Simulation summary

| Compound | Symmetry | System | Theory | Remark | Result | experiment |
|---|---|---|---|---|---|---|
| ordered NbSe0.75S1.25 | - | two-dimensional (2D) nanosheet | DFT-PBE | - | electron work function 5.8 eV | - |
| ordered LaPd2As1.5P0.5 | Amm2, orthorhombic | - | LAK | - | near-Fermi-level density of states (DOS, window half-width ≈ 0.4 eV) 0.298 states/eV per atom | - |
| Al6As2PSb3 | Cm | - | r2SCAN+rVV10 | doubtful: it includes the strain energy of another functional's geometry | energy relative to the composition-weighted average of Al2AsSb and Al2PSb in their R3m forms -0.512 meV atom⁻¹ | - |
| rock-salt BaTe | - | - | DFT-HSE06 | - | calculated E_g^dir 2.640 eV | - |
| SrRuO3 | Pnma | (100) surface, 5.5 Å film | DFT-PBE | - | electron work function 4.3 eV | SrRuO3 (perovskite, Pnma): work function = 5.2 eV |
| Mg3ZnSi4O12 | C2 | - | DFT-PBE | doubtful: it includes the strain energy of another functional's geometry | ΔE_f -2.7 eV per atom | - |
| beta-Ti3Au | Pm-3n | Hf substituting for Ti, 16.7% Hf | rev-vdW-DF2 | - | near-Fermi-level density of states (DOS, window half-width ≈ 0.4 eV) 1.094 states/eV per atom | - |
| ordered SnMo0.5W0.5O5 | Pm, monoclinic | - | DFT-PBEsol | - | effective mass of electrons 1.61 m_0 | - |
| Ag2Cl6Re | R-3, rhombohedral | two-dimensional (2D) nanosheet, thickness 1 layer | r2SCAN+rVV10 | - | maximum atom-resolved spin moment 2.476 μ_B | - |
| ordered GaAl0.5In0.5O3 | R3, rhombohedral | - | HSE06@PBE | - | calculated widest DOS gap near the Fermi level E_F 4.309 eV; calculated gap between the highest occupied and lowest unoccupied levels 4.309 eV | - |
| ordered WS0.5Se1.5 | P-1, triclinic | neutral point defect Se(S), 24 atoms per supercell | r2SCAN+D3(BJ) | - | calculated widest DOS gap near the Fermi level E_F 1.073 eV; calculated gap between the highest occupied and lowest unoccupied levels 1.073 eV | - |
| ordered AlP0.2As0.8 | Cm, monoclinic | neutral point defect v(Al) (site 3 of 5), 30 atoms per supercell | DFT (LDA) | - | maximum atom-resolved spin moment 0.091 μ_B | - |
| fluorite-type CoSi2 (111) | - | t_film = 12.3 Å | RPBE | - | near-Fermi-level density of states (DOS, window half-width ≈ 0.2 eV) 0.518 states/eV per atom | - |
| rutile MoO2 (100) | P42/mnm, tetragonal | t_film = 4.7 Å | DFT-PBE | doubtful: the cells may be in different spin or electronic states, so their differences needn't come from the stated change | near-Fermi-level density of states (DOS, window half-width ≈ 0.2 eV) 0.715 states/eV per atom; spin polarisation in the vicinity of the Fermi level -4.37 %; maximum atom-resolved spin moment 1.292 μ_B | - |
| Pt2TiAl6 | C2/m | Cd substituting for Al (4-fold site), 1 in 24 | DFT-PBE | - | unit-cell parameter a 5.819 angstrom; b lattice parameter 5.835 angstrom; lattice parameter c 10.38 angstrom; doped-site bond distance d_avg, averaged over the 4 nearest neighbours 2.705 angstrom; relative variation of the volume per atom 1.014 % | - |
| ilmenite-type O3SnZn | R-3, rhombohedral | - | DFT-PBEsol | - | ΔE_f -1.7 eV per atom | - |
| CoFe (010) | Cmme, orthorhombic | t_film = 4.0 Å | DFT-PBEsol | - | electron work function 5.0 eV | - |
| Ga2InO6Sc | P-3m1, trigonal | - | DFT-PBE | doubtful: it includes the strain energy of another functional's geometry | ΔE_f -2.2 eV per atom | - |
| ordered Ga0.25In0.75Sb | Pmm2, orthorhombic | - | PET-OMat-S+D3(BJ) (machine-learned potential) | - | V/N 33 Å³ per atom | - |
| S | P3221, trigonal | - | PBE+D3(BJ) | doubtful | V/N 23 Å³ per atom | S (Fddd): volume = 25.32 Å³/atom (diffraction) |
| O8PbSn3 | Cmmm, orthorhombic | - | DFT-PBEsol | - | polycrystalline shear modulus in the Voigt-Reuss-Hill approximation 73.08 GPa; polycrystalline Young's modulus (Hill) 192.3 GPa | - |
| Mo3SSe2Te3 | - | two-dimensional (2D) nanosheet | DFT-PBEsol | - | ΔE_f -0.5 eV per atom | - |
| wurtzite AlSb (11-20) | - | t_film = 6.5 Å | HSE06@PBE | - | conduction band minimum below the vacuum level 4.2 eV | AlSb (zincblende, F-43m): electron affinity = 3.64 eV (298 K) |
| ordered InP0.8Sb0.2 (100) | I-4m2, tetragonal | t_film = 8.5 Å | optB88-vdW | - | E_vac − E_VBM 4.8 eV | - |
| rock-salt NTi | - | - | DFT-PBEsol | - | unit-cell parameter a 4.205 angstrom; mass density 5.529 g/cm³; average distance from each atom to its closest neighbor 2.102 angstrom; min. internuclear distance 2.102 angstrom | a = 4.23 Å, density = 5.4 g/cm³ (face-centred cubic, 298 K) |
| InKS2 | R-3m, rhombohedral | neutral point defect In(K), 28-atom cell, μ_i = μ_i(pure element) | DFT-PBE | - | ΔE_f 1.7 eV | - |
| Co2NiSi6 (001) | Immm, orthorhombic | t_film = 11.2 Å | MACE-MPA-0 (machine-learned potential) | - | surface energy γ 1.5 J/m2 | - |
| Al2O6ScY | R32, rhombohedral | - | RPBE | doubtful: the cell and its end members may not have kept one structure | energy relative to the composition-weighted average of YAlO3 and ScAlO3 in their R-3c forms 13.19 meV atom⁻¹ | - |
| CHfN2Ti2 | I4/mmm, tetragonal | neutral point defect Hf(Ti), 30 atoms per supercell | SCAN | - | near-Fermi-level density of states (DOS, window half-width ≈ 0.4 eV) 0.334 states/eV per atom | - |
| AlBiO6ScTi | R3, rhombohedral | - | SevenNet-0 (machine-learned potential) | - | compression modulus 136 GPa | - |
| PbSn (001) | Pmma, orthorhombic | t_film = 13.4 Å | DFT-PBEsol | - | electron work function 4.2 eV | - |
| C3Hf2Ti (110) | I4/mmm, tetragonal | t_film = 9.1 Å | DFT-r2SCAN | - | surface energy γ 1.8 J/m2 | - |